Calculated properties

Task: estimate the r2SCAN+rVV10 result for tetragonal Ca$_{2}$NF (#141).
Answer: cell volume per atom 15.1 Å³ per atom

Q: What does ΔSCF r2SCAN give for NV (q = −1) in diamond in the strain state (−0.8%, −0.8%, −0.4%)?
A: The ZPL position is 1.937 eV.

Q: What does r²SCAN give for MgNiSi (P4/nmm)?
A: The cell volume per atom is 14.9 Å³ per atom.

Task: estimate the a hybrid's calculation of manganese's light (HSE06 ΔSCF on r2SCAN+U's structure, scaled to measurement) result for spinel CdAl2O4 (Fd-3m).
Answer: Mn²⁺ emission energy 2.40 eV

Q: What does VASP (PBEsol) give for Li-doped ZnTe (10^16.9 cm⁻³) grown at 650 °C with an anion share of 1 (remark: in holes, at the solubility limit)?
A: The common logarithm of the doping limit per cubic centimetre is 20.10.

Q: What does GGA-PBE give for orthorhombic CsNi$_{4}$H$_{2}$Se$_{2}$ (#65)?
A: The crystallographic density D$_{x}$ is 6.39 g/cm³, the formation energy with respect to competing phases is 42 meV per atom, the cohesive energy is 3.59 eV per atom and the DOS at E$_{F}$ is 0.84 per eV per atom.

Q: What does our DFT code (PBEsol) give for MgO: MgO with 2 B and 1 H added, and 3 Mg removed, in charge state −2, structure ccf459?
A: The energy relative to the starting structure is -2.99 eV.

Q: What does LDA against the same mixture give for rhombohedral ordered Zr$_{0.5}$Ti$_{0.5}$N (#166) (compare: mixture)?
A: The energy above the competing phase assemblage in the local-density approximation is 54 meV per atom.

Q: What does r2SCAN+U give for cubic Ba$_{2}$PbMnO$_{6}$ (#225)?
A: The crystallographic density D$_{x}$ is 7.67 g/cm³ and the formation energy with respect to competing phases is 68 meV per atom.

Q: What does DD-r2SCANH with spin-orbit coupling give for tetragonal ordered Mg$_{0.5}$Zn$_{0.5}$O (#141)?
A: The theoretical E$_{g}$ is 5.14 eV.
In experiments on Mg0.5Zn0.5O (alloy), the band gap is 4.5 eV (film).

Task: estimate the GGA-PBEsol result for orthorhombic Tb$_{2}$TiN$_{2}$S$_{2}$ (#64) (remark: 4f levels left out).
Answer: theoretical E$_{g}$ 0.47 eV

Q: What does HSE (33% exact exchange) with charged-cell correction give for ZnO, doped with 10^20.4 cm⁻³ Li, grown at 1300 °C with anion share 1 and 10^0 bar of hydrogen, annealed at 800 °C (remark: hydrogen from H2 or its compound with the anion, whichever gives it the lower chemical potential)?
A: The acceptor level measured from the valence-band edge is 0.499 eV.

Task: estimate the DFT code (PBE-D3) result for BMe(SC(C)(C)C)2, 150 °C.
Answer: reaction energy on the oxide surface -0.58 eV, log10 of the oxide selectivity -0.71, base-10 logarithm of the exposure in Pa·s needed to coat the hole 7.26 and log10 of the fractional coverage θ on the less reactive surface -0.35

Q: What does r2SCAN+rVV10 give for the (100) surface of ScAu2In (Fm-3m)?
A: The surface energy is 1.61 J/m^2.

Task: estimate the r2SCAN+D4 result for tetragonal ZnSbO$_{2}$Br (#99) (orbitals: Br O Sb Zn).
Answer: theoretical energy gap of a single layer in vacuum 0.00 eV

Task: estimate the r²SCAN result for trigonal MgMoZnB$_{2}$ (#156).
Answer: cell volume per atom 12.2 Å³ per atom